At the r2SCAN level, DyHf3Ir2 (Pmc21) shows a bulk modulus K of 134 GPa.
According to PBEsol, trigonal Li15Mg9Pd11AgSn12 (P3m1, #156) has a bulk modulus K of 78 GPa.
At the r2SCAN level, tetragonal Sr2Rh (I4/m, #87) shows a bulk modulus K of 29 GPa.
According to r2SCAN, YZrB4 (P6/mmm) has a bulk modulus K of 202 GPa.
At the PBEsol level, cubic BaZrO3 (Pm-3m) shows a bulk modulus K of 163 GPa.
At the r2SCAN level, WC-type OsB shows a bulk modulus K of 374 GPa. In the lab, OsB (P-6m2) shows a bulk modulus of 431 GPa (powder).
According to r2SCAN, Bi2GaO6 (P42/mnm) has a bulk modulus K of 163 GPa.
According to r2SCAN+rVV10, trigonal InGe2S (P-3m1, #164) has a bulk modulus K of 44 GPa.
According to r2SCAN+rVV10, monoclinic K2NaAgAl4S8 (P21/c, #14) has a bulk modulus K of 45 GPa.
At the r2SCAN level, trigonal Sc2Mg4N (P-3m1, #164) shows a bulk modulus K of 60 GPa.
According to r2SCAN, monoclinic Be2AlSi3O5N3 (Pm, #6) has a bulk modulus K of 197 GPa.
At the r2SCAN level, trigonal GaGeCN (P3m1, #156) shows a bulk modulus K of 192 GPa.
According to r2SCAN, cubic Sr2HgSn (Fm-3m, #225) has a bulk modulus K of 33 GPa.
According to r2SCAN, orthorhombic Mo4Zn5Ga5 (Cmmm, #65) has a bulk modulus K of 134 GPa.
According to r2SCAN, orthorhombic MnFe8Rh3 (Pmmm, #47) has a bulk modulus K of 186 GPa.
At the r2SCAN+rVV10 level, orthorhombic La3As2Se (Immm, #71) shows a bulk modulus K of 74 GPa.
According to r2SCAN, monoclinic Ba3TaNb5Si4O26 (Cm, #8) has a bulk modulus K of 95 GPa.
According to r2SCAN, monoclinic In6S7 (P21/m, #11) has a bulk modulus K of 44 GPa.
According to r2SCAN+rVV10, rhombohedral CaMg(O2)2 (R-3, #148) has a bulk modulus K of 120 GPa.
According to r2SCAN+rVV10, monoclinic ordered LiInTe0.5S1.5 (C2, #5) has a bulk modulus K of 38 GPa.
According to PBEsol, triclinic Na2Al4O7 (P-1, #2) has a bulk modulus K of 124 GPa.
At the r2SCAN level, orthorhombic Lu4Sb3Se (Cmmm, #65) shows a bulk modulus K of 71 GPa.
According to r2SCAN+rVV10, In2IF2 (I4/mmm) has a bulk modulus K of 41 GPa.
At the r2SCAN level, monoclinic CsTlBa2V2O8 (P21, #4) shows a bulk modulus K of 51 GPa.
According to r2SCAN+rVV10, monoclinic Se11S (C2, #5) has a bulk modulus K of 20 GPa.
According to r2SCAN+rVV10, rhombohedral Ca2AsI (R-3m, #166) has a bulk modulus K of 36 GPa.
At the r2SCAN+U level, monoclinic Li2PbNiO4 (P2/c, #13) shows a bulk modulus K of 108 GPa.
According to r2SCAN+D4, tetragonal CuTe (P4/nmm, #129) has a bulk modulus K of 33 GPa.
According to r2SCAN+rVV10, tetragonal K2CaBi2 (P4/mbm, #127) has a bulk modulus K of 23 GPa.
At the r2SCAN+rVV10 level, tetragonal Nb2Fe2SnTe (P-4m2, #115) shows a bulk modulus K of 179 GPa.
At the r2SCAN level, tetragonal Pr6YGa (P4/mmm, #123) shows a bulk modulus K of 36 GPa.
According to PBEsol, trigonal Ni4Be5Si2 (P-3m1, #164) has a bulk modulus K of 178 GPa.